{"compound": "trigonal MgSb2O6", "space_group": "P-31m", "method": "HSE06", "calculated min. direct gap [eV]": 4.340, "Voigt–Reuss–Hill shear modulus [GPa]": 68.89, "Hill-averaged Young's modulus [GPa]": 175.4, "C11 [GPa]": 308.4, "C12 [GPa]": 133.2, "C13 [GPa]": 58.32, "experimental value": "MgSb2O6 (P42/mnm): band gap 4.05 eV (powder, UV-vis diffuse reflectance)"}
{"compound": "Ru2RhAl4", "space_group": "R-3m", "method": "r²SCAN", "C33 [GPa]": 296.0, "C44 [GPa]": 47.99, "Poisson's ratio (Voigt–Reuss–Hill average)": 0.324, "longitudinal sound velocity v_l (polycrystalline) [km/s]": 6.298, "transverse acoustic velocity v_T in polycrystalline form [km/s]": 3.212, "Debye temperature from elastic wave velocities [K]": 437.9}